Relaxed structures from a DFT study of 2H-WS2 (P63/mmc) with F on 2.08% of the S sites (7.7×10²⁰ cm⁻³); bulk layered crystal, periodic array of neutral dopants, at the undoped r2SCAN+rVV10 lattice

They can include metastable forms, forms that only their symmetry keeps from distorting, and reference structures, such as a clean host or a free molecule. Many lattices were held, and may come from another functional.

A doped cell (1 F, 47 S and 24 W atoms, net moment 1 μB), relaxed in r2SCAN+rVV10 on the undoped crystal's lattice:
72
Lattice="0 -10.9829 0 -9.5115 -5.4914 0 0 0 -12.4942" pbc="T T T"
S -6.34 -12.814 -10.932
S -7.926 -10.068 -10.935
S -4.755 -10.068 -10.932
S -1.585 -10.067 -10.932
S -6.341 -7.322 -10.933
S -3.171 -7.322 -10.932
S 0 -7.322 -10.933
S -7.926 -4.576 -10.932
S -4.756 -4.577 -10.932
S -1.586 -4.576 -10.935
S -3.171 -1.83 -10.933
S 0 -1.83 -10.935
W -7.927 -11.896 -9.367
W -4.755 -11.898 -9.366
W -6.343 -9.153 -9.367
W -3.17 -9.152 -9.366
W 0 -9.152 -9.366
W -7.927 -6.408 -9.367
W -4.756 -6.407 -9.366
W -1.585 -6.405 -9.367
W -6.341 -3.661 -9.366
W -3.169 -3.661 -9.367
W 0 -3.661 -9.37
W -1.584 -0.916 -9.367
S -6.342 -12.812 -7.801
S -7.93 -10.066 -7.801
S -4.757 -10.068 -7.801
S -1.585 -10.069 -7.801
S -6.343 -7.323 -7.801
S -3.17 -7.321 -7.801
S 0 -7.32 -7.801
S -7.927 -4.577 -7.801
S -4.754 -4.576 -7.801
S -1.582 -4.574 -7.801
S -3.169 -1.832 -7.801
S 0 -1.835 -7.801
S -7.945 -11.856 -4.688
S -4.739 -11.908 -4.696
S -6.387 -9.157 -4.688
S -3.17 -9.152 -4.705
S 0 -9.133 -4.696
S -7.953 -6.444 -4.688
S -4.773 -6.416 -4.696
S -1.566 -6.365 -4.688
S -6.341 -3.661 -4.705
S -3.124 -3.665 -4.688
S -1.558 -0.953 -4.688
F 0 -3.661 -4.506
W -7.929 -15.555 -3.137
W -6.336 -12.813 -3.137
W -7.943 -10.058 -3.092
W -4.754 -10.072 -3.137
W -1.582 -10.064 -3.137
W -6.363 -7.335 -3.123
W -3.175 -7.321 -3.137
W 0 -7.297 -3.123
W -4.757 -4.581 -3.137
W -1.569 -4.567 -3.092
W -3.149 -1.843 -3.123
W 0 -1.85 -3.092
S -7.909 -11.885 -1.555
S -4.748 -11.903 -1.573
S -6.344 -9.174 -1.555
S -3.17 -9.152 -1.572
S 0 -9.143 -1.573
S -7.946 -6.398 -1.555
S -4.764 -6.411 -1.573
S -1.603 -6.394 -1.555
S -6.341 -3.661 -1.572
S -3.168 -3.682 -1.555
S -1.565 -0.907 -1.555
S 0 -3.661 -1.541

A doped cell (1 F, 47 S and 24 W atoms, net moment 1 μB), relaxed in r2SCAN+rVV10 on the undoped crystal's lattice:
72
Lattice="0 -10.9829 0 -9.5115 -5.4914 0 0 0 -12.4942" pbc="T T T"
S -6.341 -12.819 -10.929
S -7.926 -10.074 -10.931
S -4.756 -10.074 -10.929
S -1.586 -10.072 -10.928
S -6.341 -7.329 -10.929
S -3.171 -7.328 -10.929
S 0 -7.328 -10.929
S -7.927 -4.58 -10.928
S -4.756 -4.582 -10.929
S -1.587 -4.582 -10.931
S -3.172 -1.837 -10.929
S 0 -1.836 -10.932
W -7.927 -11.903 -9.363
W -4.756 -11.904 -9.363
W -6.343 -9.159 -9.363
W -3.171 -9.158 -9.362
W -0.001 -9.158 -9.362
W -7.928 -6.413 -9.364
W -4.757 -6.413 -9.363
W -1.585 -6.411 -9.363
W -6.341 -3.667 -9.362
W -3.17 -3.667 -9.363
W -0.001 -3.667 -9.367
W -1.585 -0.921 -9.364
S -6.342 -12.819 -7.797
S -7.931 -10.072 -7.798
S -4.757 -10.074 -7.797
S -1.585 -10.075 -7.797
S -6.343 -7.328 -7.797
S -3.171 -7.327 -7.797
S -0.001 -7.327 -7.797
S -7.927 -4.583 -7.797
S -4.755 -4.582 -7.797
S -1.582 -4.58 -7.798
S -3.169 -1.836 -7.797
S -0.001 -1.84 -7.798
S -9.507 -14.639 -4.677
S -7.924 -11.895 -4.7
S -4.734 -11.904 -4.696
S -3.166 -9.158 -4.701
S -6.378 -9.146 -4.702
S -7.966 -6.436 -4.659
S -4.769 -6.413 -4.696
S -1.578 -6.404 -4.7
S -6.336 -3.666 -4.701
S -3.124 -3.654 -4.702
S -1.535 -0.945 -4.659
F -9.507 -9.484 -4.505
W -9.507 -12.796 -3.124
W -6.332 -12.812 -3.14
W -7.942 -10.076 -3.136
W -4.763 -10.063 -3.143
W -1.591 -10.059 -3.113
W -6.359 -7.326 -3.122
W -3.17 -7.321 -3.14
W -7.911 -4.567 -3.113
W -4.739 -4.572 -3.144
W -1.561 -4.584 -3.137
W -3.143 -1.834 -3.122
W -9.507 -7.235 -2.998
S -9.507 -14.625 -1.556
S -7.907 -11.878 -1.565
S -4.75 -11.895 -1.575
S -6.358 -9.175 -1.573
S -9.507 -9.139 -1.583
S -3.188 -9.139 -1.566
S -4.752 -6.404 -1.576
S -1.595 -6.387 -1.565
S -3.144 -3.684 -1.573
S -6.314 -3.648 -1.566
S -1.618 -11.855 -1.502
S -7.884 -6.363 -1.502
